First-principles data

[DFT-r2SCAN] hexagonal Sc₃SiN₂ (P6₃/mmc, no. 194), P = 6 GPa: volume per atom = 13.4 Å^3/atom
[DFT-r2SCAN] cubic SnCrSrBaO₆ (F-43m, no. 216), ε_biax = -3% in the (001) plane: volume per atom = 12.3 Å^3/atom
[DFT-PBEsol] tetragonal Ta₂ZrSi₂ (P4/mbm, no. 127): average DOS within approximately ±0.2 eV of the Fermi level = 0.246 states/eV per atom
[DFT-HSE06] orthorhombic Mo₁₃Ti₃ (Amm2, no. 38): average DOS within approximately ±0.4 eV of the Fermi level = 0.511 states/eV per atom
[DFT-r2SCAN] hexagonal Bi₂FeLa₆ (P-62m, no. 189), in the Y₆FeBi₂ lattice: computed band gap E_g = 0.00 eV
[rVV10] triclinic C₁₈H₁₀Se₄ (P-1, no. 2): hole conductivity effective mass (directional harmonic mean) = 0.529 mₑ, polycrystalline shear modulus in the Voigt-Reuss-Hill approximation = 5.74 GPa, VRH-averaged elastic modulus E = 15.31 GPa, VRH Poisson's ratio = 0.333
[DFT-PBEsol] triclinic CdAg₂SiSTe₃ (P1, no. 1), P1 ordering, 50% unlike pairs: formation enthalpy = -0.18 eV/atom
[DFT-PBEsol] orthorhombic Ni₂PdB (Cmcm, no. 63), ε_biax = +0.5% in the (001) plane: average DOS within approximately ±0.2 eV of the Fermi level = 0.639 states/eV per atom, E(ε) − E(0) = 0.373 meV per atom, average in-plane stress (tensile positive) = 1.109 GPa
[DFT-HSE06] rhombohedral Ga₃N₂As (R3, no. 146), P = 3 GPa: computed smallest valence-to-conduction band gap at the same k-point = 0.629 eV
[optB88-vdW] Pb2Ti4O9F2 (C2/m), +2% biaxial strain in the (010) plane, other dimensions held (remark: doubtful): hole conductivity effective mass (directional harmonic mean) = 3.184 mₑ
[PBEsol+DMFT] tetragonal ZrCuF₆ (I4/m, no. 87): computed band gap E_g = 6.39 eV
[DFT-PBEsol] cubic PbCaGe₂O₆ (Fm-3m, no. 225) (remark: without LO-TO splitting): highest-frequency Γ mode without LO–TO splitting = 799 cm^-1
[r²SCAN+rVV10] trigonal ZnGeTe (P3m1, no. 156): formation enthalpy = 0.10 eV/atom
[HISS] monoclinic SnMnSe₄ (P2/m, no. 10), +−+− spin arrangement: largest atomic spin magnetic moment = 3.856 μ_B
[r²SCAN-L] trigonal TePCl (P3m1, no. 156): hole conductivity effective mass (directional harmonic mean) = 1.008 mₑ
[DFT (LDA)] cinnabar-type HgSe (P3221), at 0.5 GPa: lowest optical-branch frequency at the BZ center (negative for an imaginary mode) = 29.97 cm^-1
[DFT (LDA)] tetragonal HgSr₂Ge (P4/mmm, no. 123), P4/mmm ordering, 67% unlike pairs (remark: doubtful): energy relative to the Fm-3m ordering = 39.94 meV per atom
[DFT-PBEsol] hexagonal InLiC (P6₃/mmc, no. 194): formation enthalpy = 0.67 eV/atom
[rev-vdW-DF2] Sc6SiC2I6 (C2/m): volume per atom = 24.5 Å^3/atom
[DFT-PBEsol] BaMgAg2Au3 (C2) (remark: without LO-TO splitting): highest-frequency Γ mode without LO–TO splitting = 258 cm^-1
[GLLB-SC] orthorhombic HfO₂ (Pbcn, no. 60), under uniaxial strain of -1.5% in the [001] direction: conduction-band effective mass = 1.08 mₑ
[DFT-HSE06] trigonal Hg₅BeTe₆ (P3m1, no. 156): computed smallest valence-to-conduction band gap at the same k-point = 0.221 eV
[rigid-ion Morse (force field)] rhombohedral ordered ZnSn₀.₅Si₀.₅O₃ (R3, no. 146): bulk modulus = 218 GPa
[PET-OMat-S (machine-learned potential)] tetragonal Ni₄Co₃ (I4/mmm, no. 139), under uniaxial strain of +2.4% in the [001] direction: E(ε) − E(0) = 3.254 meV per atom, σ (uniaxial, tension positive) = 4.078 GPa
[DFT-r2SCAN] tetragonal ordered HfCuSn₀.₅Si₀.₅As (P-4m2, no. 115): volume per atom = 17.0 Å^3/atom
[DFT-PBEsol] orthorhombic Sn₃SrBa₂O₉ (Cmmm, no. 65): density = 6.904 g/cc, average nearest-neighbor distance ⟨d_NN⟩ = 2.215 angstrom, cell length a = 5.807 angstrom, lattice parameter b = 17.41 angstrom, c-axis length = 4.104 angstrom, mean Sn-site bond distance (CN = 6) = 2.052 angstrom
[DFT-PBEsol] CsK2AsO4 (I-42m): volume per atom = 19.9 Å^3/atom
[SevenNet-0 (machine-learned potential)] Ni2In3 (P-3m1), -0.75% uniaxial strain along [11-20]: volume per atom = 18.1 Å^3/atom [lab value: unstrained Ni2In3 (P-3m1): volume 17.65 Å³/atom (diffraction)]
[r²SCAN+D3(BJ)] monoclinic InSe (C2/m, no. 12), under uniaxial strain of +1% in the [100] direction (remark: doubtful: it relaxed to a cell whose proportions differ from the given one's by over 8%): volume per atom = 26.7 Å^3/atom
[DFT-HSE06] cubic AlCoMn₂ (F-43m, no. 216), ε_biax = +1.5% in the (110) plane: largest atomic spin magnetic moment = 3.751 μ_B
[HSE06+D3] monoclinic AlIn₂TeSe₂ (Cm, no. 8), -3% biaxial strain in (001), no Poisson relaxation: average nearest-neighbor distance ⟨d_NN⟩ = 2.583 angstrom, shortest center-to-vertex distance in the In coordination polyhedron = 2.588 angstrom, longest center-to-vertex distance in the In coordination polyhedron = 2.780 angstrom
[optPBE-vdW] tetragonal Sn₃Ni₁₂Cr (P4/mmm, no. 123): net magnetization = 0.09 μB per atom